Q: What does r2SCAN+rVV10 give for LiMoO2(AsO4) (space group Pna21)?
A: The volume is 11.2 Å³ per atom.
Experiment gives it a volume of 11.39 Å³/atom (diffraction).